First-principles data

| Crystal | Symmetry | Case | expt. | Theory | Remark | Result |
|---|---|---|---|---|---|---|
| Pd3CuGa2 | P4/mmm | - | - | MACE-MPA-0 (machine-learned potential) | without LO-TO splitting | ω_max(Γ) 179 1/cm |
| Zn2ScAl3O8 | R-3m | - | - | PBEsol | without LO-TO splitting | ω_max(Γ) 708 1/cm |
| zinc aluminum telluride | P-42m | - | - | r2SCAN | - | calculated minimum direct energy gap 2.009 eV |
| Na2Li2SnO4 | C2/m | +1.5% [100] uniaxial strain | - | r2SCAN+D3(BJ) | - | orientationally averaged electronic relative permittivity εr,∞ 2.944; isotropically averaged refractive index n(λ → ∞) 1.716 |
| PdPtGe | P4/nmm | - | - | HSE06 | doubtful: it includes the strain energy of another functional's geometry | formation energy from the elements -0.64 eV/atom |
| BaAg2HfSeS3 | P1 | - | - | r2SCAN | - | CBM effective mass 0.73 m_e |
| K2Be2PAs | P-6m2 | - | - | N12 | - | elastic modulus C13 7.54 GPa; elastic modulus C33 72.68 GPa; elastic modulus C44 20.85 GPa; νH 0.191; longitudinal sound velocity vl (polycrystalline) 5.913 km s⁻¹; vt (polycrystal) 3.653 km s⁻¹ |
| LaNbO4 | I41/a | +3% uniaxial strain along [001] | unstrained LaNbO4 (monoclinic fergusonite, C2/c): band gap 4.35 eV (powder, UV-vis diffuse reflectance) | GW (G0W0 from HSE06) | - | calculated band gap 6.57 eV |
| Nb3Si2 | P4/mbm | - | - | rMS-RPBEl | - | calculated band gap 0.00 eV |
| Co2ZrGe2 | I4/mmm | -1.6% biaxial strain in the (110) plane | - | HSE06 | - | average volume per atom 13.9 A^3/atom |
| 1T-NbSe2 | P-3m1 | +1.5% uniaxial strain along [1-100] | unstrained NbSe2 (P-6m2): volume 22.24 Å³/atom (diffraction) | vdW-DF-cx | - | average volume per atom 21.9 A^3/atom |
| CdAl2Te4 | P4/nbm | - | - | optPBE-vdW | - | calculated band gap 0.00 eV |
| Ga2AlNP2 | I-4m2 | -3% [001] uniaxial strain | - | r2SCAN | - | lowest zone-centre optic mode frequency (negative when imaginary) 117.3 1/cm; average κL at 300 K 27.10 W m⁻¹ K⁻¹; κL perpendicular to c at 300 K 30.05 W m⁻¹ K⁻¹; average lattice thermal conductivity of the isotopically pure crystal at 300 K 27.77 W m⁻¹ K⁻¹ |
| In2Al2NP3 | Pmm2 | uniaxially strained by +3% along [010], zero transverse strain | - | HSE06 | - | mean nearest-neighbor separation 2.232 Å; shortest P–X distance (X in the first shell) 2.371 Å; maximum first-shell bond length around phosphorus 2.539 Å |
| h-boron nitride | P6_3/mmc | - | exciton binding energy 130 meV (hexagonal), refractive index 1.952 (3-coordinated, at 589 nm, mean over crystal directions) | HSE06+BSE | - | binding energy of the lowest Q = 0 exciton 0.842 eV; optical gap (lowest bright exciton) 5.198 eV; n at 589 nm including e–h interaction 2.173 |
| In3GaTe4 | R3m | - | - | HSE06+D3(BJ) | - | lowest zone-centre optic mode frequency (negative when imaginary) 21.94 1/cm |